Simulation summary

Q: What does DFT-HSE06 give for KNa2Cu3P2 (R-3m, no. 166)?
A: The average volume per atom is 20.1 Å³/atom.

Task: estimate the vdW-DF-C09 result for Sc2AlN3 (I4/mmm) (+0.75% uniaxial strain along [001]).
Answer: average volume per atom 10.5 Å³/atom

Q: What does r²SCAN+D3(BJ) give for zinc-blende strontia?
A: The average volume per atom is 21.5 Å³/atom.
Experimentally, SrO (Fm-3m) has a volume of 14.99 Å³/atom (diffraction).

Q: What does DFT-HSE06 give for nickel subsulphide (Ni3S2) (R32, no. 155)?
A: The average volume per atom is 13.1 Å³/atom.
Measurements on it find a volume of 13.60 Å³/atom (diffraction).

Q: What does DFT-PBEsol give for Cd2Si2Bi3Sb (C2, no. 5)?
A: The average volume per atom is 32.1 Å³/atom.

Q: What does PET-OMAD-S (machine-learned potential) give for HfSnS2Se2 (Imm2, no. 44)?
A: The average volume per atom is 24.2 Å³/atom.

Q: What does r²SCAN+rVV10 give for antiperovskite Sr3PbO (Pm-3m, no. 221) ((110) plane strained biaxially by -1%)?
A: The average volume per atom is 26.7 Å³/atom.
Experiment gives unstrained Sr3PbO (Pm-3m) a volume of 27.32 Å³/atom (diffraction).

Q: What does r²SCAN+rVV10 give for Cu3Ag (P-6m2, no. 187)?
A: The average volume per atom is 13.0 Å³/atom.

Q: What does DFT (LDA) give for BaTaP2 (R-3m)?
A: The average volume per atom is 21.3 Å³/atom.

Q: What does optB88-vdW give for Ga2BiSb (P-4m2)?
A: The average volume per atom is 32.2 Å³/atom.

Task: estimate the MACE-MPA-0+D3(BJ) (machine-learned potential) result for ZrSn2S4Se2 (P3m1, no. 156) (+3% uniaxial strain parallel to [11-20]).
Answer: average volume per atom 23.2 Å³/atom

Q: What does DFT-HSE06 give for Ta3Nb3As3Sb2P (C2)?
A: The average volume per atom is 18.2 Å³/atom.

Task: estimate the DFT-r2SCAN result for α-magnesium sesquicarbide.
Answer: average volume per atom 12.5 Å³/atom

Task: estimate the DFT-HSE06 result for Hf3MoSi2 (P2/m, no. 10).
Answer: average volume per atom 17.5 Å³/atom

Task: estimate the DFT-HSE06 result for NbAgNi4 (F-43m, no. 216).
Answer: average volume per atom 12.4 Å³/atom

Q: What does AM05 give for RuIrNi2Al4 (Pmm2, no. 25)?
A: The average volume per atom is 12.5 Å³/atom.

Task: estimate the PET-MAD-S 1.6 (machine-learned potential) result for SrLiSF (P4/nmm).
Answer: average volume per atom 17.5 Å³/atom

Task: estimate the DFT-HSE06 result for HgZnSeS (Cc, no. 9) (-2.4% uniaxial strain parallel to [010]).
Answer: average volume per atom 24.1 Å³/atom

Q: What does DFT-r2SCAN give for TiMoCN (P-6, no. 174)?
A: The average volume per atom is 10.8 Å³/atom.

Q: What does r²SCAN+D3(BJ) give for Ca2CO4 (Pnma)?
A: The average volume per atom is 12.0 Å³/atom.

Q: What does DFT-PBEsol give for Mn5Co (P-62m, no. 189)?
A: The average volume per atom is 10.2 Å³/atom.

Q: What does DFT-r2SCAN give for anticotunnite lithia (-0.5% uniaxial strain parallel to [010])?
A: The average volume per atom is 7.5 Å³/atom.
In the lab, unstrained Li2O (Fm-3m) shows a volume of 8.19 Å³/atom (diffraction).

Task: estimate the DFT-HSE06 result for InGa2AlSb4 (C2/m, no. 12).
Answer: average volume per atom 24.8 Å³/atom

Q: What does OFR2 give for NaIn2GaBr4 (P2/m, no. 10)?
A: The average volume per atom is 30.6 Å³/atom.